monoclinic Sn3GeSi2N8 (Pm) (+1% (001) biaxial strain) was studied in PET-MAD-S 1.6 (machine-learned potential), where its atomic volume equals 13.9 Å3/atom.

hexagonal TaGeC2 (P6_3mc) was studied in DFT-LDA, where its atomic volume equals 12.8 Å3/atom.

RbCaInP2 (P-4m2) was studied in GGA-PBE, where its atomic volume equals 35.4 Å3/atom.

Within CHGNet 0.3.0 (machine-learned potential), B2 RuAl (Pm-3m) is found to have an atomic volume of 13.5 Å3/atom. As measured, it has a volume of 13.39 Å³/atom (diffraction).

Within r²SCAN, monoclinic Hf3CN2 (C2/m) is found to have an atomic volume of 11.8 Å3/atom.

tetragonal AsSb (P4/mmm) was studied in PET-OMat-S (machine-learned potential), where its atomic volume equals 25.7 Å3/atom. In the lab, AsSb (R-3m) shows a volume of 25.35 Å³/atom (diffraction).

Within GGA-PBE, tetragonal SnPb2S3 (I4/mmm) is found to have an atomic volume of 26.5 Å3/atom.

Within AM05, SnS2O6 (Pa-3) is found to have an atomic volume of 14.5 Å3/atom.

monoclinic NaGeVO5 (C2/c) was studied in PBE+U, where its atomic volume equals 12.1 Å3/atom.

Within GGA-PBEsol, LiZnN (F-43m) (+1.6% biaxial strain in the (110) plane) is found to have an atomic volume of 9.8 Å3/atom. Experiment gives unstrained LiZnN (F-43m) a volume of 9.67 Å³/atom (diffraction).

monoclinic Nb2AsP (Pc) was studied in MACE-MPA-0 (machine-learned potential), where its atomic volume equals 16.5 Å3/atom.

Within GGA-PBEsol, hexagonal Y2MnCoO6 (P-6m2) (remark: not the ground state) is found to have an atomic volume of 12.0 Å3/atom.

orthorhombic TaNbO5 (Pmn2_1) (+3% (001) biaxial strain) was studied in PET-OMat-S (machine-learned potential), where its atomic volume equals 14.9 Å3/atom.

Within PBE+D3(BJ), rhombohedral WReS4 (R3m) is found to have an atomic volume of 17.3 Å3/atom.

V4AlC3 MAX phase (+1.5% (0001) biaxial strain) was studied in CHGNet 0.3.0 (machine-learned potential), where its atomic volume equals 10.7 Å3/atom.

monoclinic RuCoSi2 (P2_1) (-2% (001) biaxial strain) was studied in GGA-PBEsol, where its atomic volume equals 11.6 Å3/atom.

trigonal NbSiC2 (P3m1) (uniaxial strain ε = +0.75% along [1-100]) was studied in GGA-PBEsol, where its atomic volume equals 12.1 Å3/atom.

tetragonal LaNaOS (P4/nmm) was studied in MACE-MPA-0 (machine-learned potential), where its atomic volume equals 20.0 Å3/atom.

AlB2-type TiB2 (P6/mmm) was studied in r²SCAN, where its atomic volume equals 8.5 Å3/atom. Measurements on TiB2 (P6/mmm) find a volume of 8.59 Å³/atom (diffraction).

Within GGA-PBEsol, Hf3N4 (I-43d) is found to have an atomic volume of 15.1 Å3/atom.

rock-salt CdTe (-1.5% (001) biaxial strain) was studied in r²SCAN, where its atomic volume equals 27.7 Å3/atom. In experiments on unstrained CdTe (F-43m), the volume is 34.01 Å³/atom (diffraction).

Within PET-MAD-S 1.6 (machine-learned potential), IrWO5 (Amm2) (+2% uniaxial strain along [010]) is found to have an atomic volume of 13.2 Å3/atom.

Within GGA-PBEsol, gamma-Zn3P2O8 (P21/c) (+1% uniaxial strain along [010]) is found to have an atomic volume of 12.4 Å3/atom. As measured, unstrained Zn3P2O8 (C2/c) has a volume of 12.80 Å³/atom (diffraction).

Fe2O3 (R-3c) was studied in GGA-PBEsol, where its atomic volume equals 8.4 Å3/atom. In the lab, Fe2O3 (C2/c) shows a volume of 10.07 Å³/atom (293 K, diffraction).